Simulation summary

r²SCAN+rVV10 gives a nanosheet of NbSnS₂Se₂ (space group No. 8) (2 layers) a vacuum work function of 5.63 eV. PBE+D3(BJ) predicts that a nanosheet of tin copper oxide SnCuO₂ (space group No. 99) (2 layers) (remark: doubtful) has a vacuum work function of 5.17 eV. PBE predicts that the (101̄0) face of hexagonal close-packed Pd (9.6 Å film) has a vacuum work function of 5.18 eV. When Pd (Fm-3m) is measured, the work function is 5 eV (photoelectric). RPBE+D3 predicts that the (101̄0) face of hcp Cd (7.6 Å film) has a vacuum work function of 3.91 eV. As measured, Cd (P63/mmc) has a work function of 4.22 eV (polycrystal or average over low-index faces). MS2 predicts that the (001) face of rock salt TaC (space group No. 225) (8.9 Å film) has a vacuum work function of 3.51 eV. As measured, it has a work function of 4.3 eV ((001) face, experiment quoted from Aizawa). PBE predicts that the (0001) face of LiAg₂ intermetallic (space group No. 164) (20.6 Å film) has a vacuum work function of 3.98 eV. r2SCAN predicts that the (112̄0) face of molybdenum chromium nitride Mo₃CrN₄ (space group No. 187) (4.2 Å film) (remark: doubtful) has a vacuum work function of 4.07 eV. PBE+D3(BJ) predicts that a sheet of CdSnGe2Te2 (space group R3m) (1 layer) (remark: doubtful) has a vacuum work function of 5.45 eV. PBEsol gives the (0001) surface of Co2Ni (space group P-3m1) (12.0 Å film) a vacuum work function of 5.29 eV. rev-vdW-DF2 gives the (001) face of TaNb₂CN₂ (space group No. 71) (14.2 Å film) a vacuum work function of 3.77 eV. RPBE predicts that the (101̄0) face of CoCuSn₂ intermetallic (space group No. 164) (6.9 Å film) has a vacuum work function of 3.91 eV. PBEsol predicts that the (001) face of Hf₃C₂N (space group No. 139) (20.6 Å film) has a vacuum work function of 3.43 eV. LDA predicts that the (0001) face of Cu₃Sn intermetallic (space group No. 194) (6.4 Å film) has a vacuum work function of 4.85 eV. PBEsol predicts that the (100) surface of C54 TiGe2 (space group Fddd) (6.2 Å film) has a vacuum work function of 4.08 eV. r2SCAN gives the (010) surface of Hf2TiMoC4 (space group C2/m) (6.3 Å film) a vacuum work function of 3.64 eV. PBEsol predicts that the (110) surface of MnZn (space group Pm-3m) (8.3 Å film) has a vacuum work function of 4.75 eV. PBE gives the (101) surface of tetragonal BaFe2As2 (space group I4/mmm) (3.8 Å film) (remark: doubtful) a vacuum work function of 4.23 eV. Experimentally, BaFe2As2 (122-type iron arsenide, I4/mmm) has a work function of 1.8 eV ((001) face, photoemission spectroscopy). PBEsol gives a slab cut parallel to the (101̄0) plane of CaLi₂ intermetallic (about 11 Å thick) a vacuum work function of 2.85 eV. PBE0 gives the (001) face of W₂MoSiGe₅ (space group No. 5) (13.5 Å film) a vacuum work function of 4.10 eV. PBEsol predicts that the (001) face of europium telluride EuTe (space group No. 225) (15.9 Å film) has a vacuum work function of 3.10 eV. In the lab, EuTe (Fm-3m) shows a work function of 3.6 eV. r2SCAN gives the (001) face of Ti (space group No. 225) (10.1 Å film) a vacuum work function of 3.97 eV. As measured, Ti (hcp, P63/mmc) has a work function of 4.17 eV (298.15 K). PBE gives the (100) face of GaAl₅ intermetallic (space group No. 12) (12.1 Å film) a vacuum work function of 4.42 eV. PBE gives the (0001) surface of WMo3 (space group R-3m) (3.7 Å film) a vacuum work function of 4.08 eV. r2SCAN gives the (001) surface of NbPS (space group Immm) (6.0 Å film) a vacuum work function of 5.24 eV. RPBE predicts that a sheet of TaNbS4 (space group P2/m) (1 layer) has a vacuum work function of 5.15 eV. PBEsol gives the (001) face of Cu (space group No. 225) (3.6 Å film) a vacuum work function of 4.85 eV. When it is measured, the work function is 4.6 eV (single crystal, (001) face). LDA predicts that the (100) face of rhenium germanide ReGe₂ (space group No. 12) (4.0 Å film) has a vacuum work function of 4.74 eV. PBEsol gives a substitutional vanadium impurity at the Nb site in a sheet of niobium tungsten sulfide NbWS₄ (1 in 6) a vacuum work function of 5.91 eV. r2SCAN predicts that the (112̄0) face of MgAu₂PbSn₂ intermetallic (space group No. 160) (4.6 Å film) has a vacuum work function of 4.02 eV. r2SCAN gives the (101̄0) face of L11 NiCu (4.3 Å film) a vacuum work function of 4.84 eV. optB88-vdW predicts that a nanosheet of 1T-Nb₂CS₂ (space group No. 164) (2 layers) has a vacuum work function of 5.81 eV. PW91 gives the (001) face of cadmium selenide CdSe (space group No. 225) (17.2 Å film) a vacuum work function of 5.18 eV.